First-principles data

Crystal; Space group; System; Theory; Remark; ΔH_f [eV per atom]; observed
divanadium carbide (V2C); No. 227; -; SevenNet-0 (machine-learned potential); -; -0.46; V2C (phase not stated): formation enthalpy = -147.28 kJ/mol (298 K)
cryolite-type Na3LuF6; No. 14; -; GGA-PBEsol; -; -3.25; -
Zr2InC MAX phase; -; -; SevenNet-l3i5 (machine-learned potential); -; -0.73; -
YLaSi2O7; No. 5; -; r²SCAN; -; -3.47; -
Ni2AlFe; No. 123; -; PET-OMat-S (machine-learned potential); -; -0.31; -
Rb2CaH2Cl2; No. 123; -; PET-MAD-S 1.6+D3(BJ) (machine-learned potential); -; -1.50; -
PbGe2Se3; No. 71; -; SevenNet-l3i5 (machine-learned potential); -; -0.30; -
ScInGaAlN4; No. 1; P1 ordering, 56% unlike pairs; PET-OMAD-S (machine-learned potential); -; -0.92; -
CdSnO2; No. 99; -; MACE-MPA-0 (machine-learned potential); doubtful: it includes the strain energy of another functional's geometry; -1.11; -
TiSnTaS6; No. 156; -; DFT-LDA; doubtful: it includes the strain energy of another functional's geometry; -1.01; -
LuSc4N5; I4/m; -; r²SCAN; -; -2.16; -
gamma-TiCu; P4/nmm; -; GGA-PBEsol; -; -0.15; formation enthalpy = -22.2 kJ/mol (powder, calorimetry)
RuCu; No. 65; -; GGA-PBE; doubtful: it includes the strain energy of another functional's geometry; 0.41; -
K2AuSbCl6; No. 225; -; GGA-PBEsol; -; -1.13; -
WC-type TaC; P-6m2; -; r²SCAN; -; -0.29; TaC (Fm-3m): formation enthalpy = -34.1 kcal/mol (298.15 K)
1T'-molybdenum ditelluride; -; -; rev-vdW-DF2; -; -0.24; formation enthalpy = -84 kJ/mol, or -0.2902 eV/atom (powder, 298.15 K, quoted from O'Hare and Hope)
CSiO4; No. 164; -; GGA-PBE; -; -1.31; -
MoWSe4; P-6m2; -; rev-vdW-DF2; -; -0.62; -
ScB3N4; No. 187; -; rev-vdW-DF2; -; 0.11; -
Au3In3N2Bi2; No. 99; -; PET-MAD-S 1.6 (machine-learned potential); -; 0.48; -
Ga7P6As; No. 160; -; PET-MAD-S 1.6 (machine-learned potential); -; -0.51; -
VRe2Sn; No. 40; -; MACE-MPA-0 (machine-learned potential); -; 0.25; -
TaTi2VSi4; No. 25; -; GGA-PBEsol; -; -0.46; -
YFeVO4; P21/m; -; PBE+U; -; -2.73; -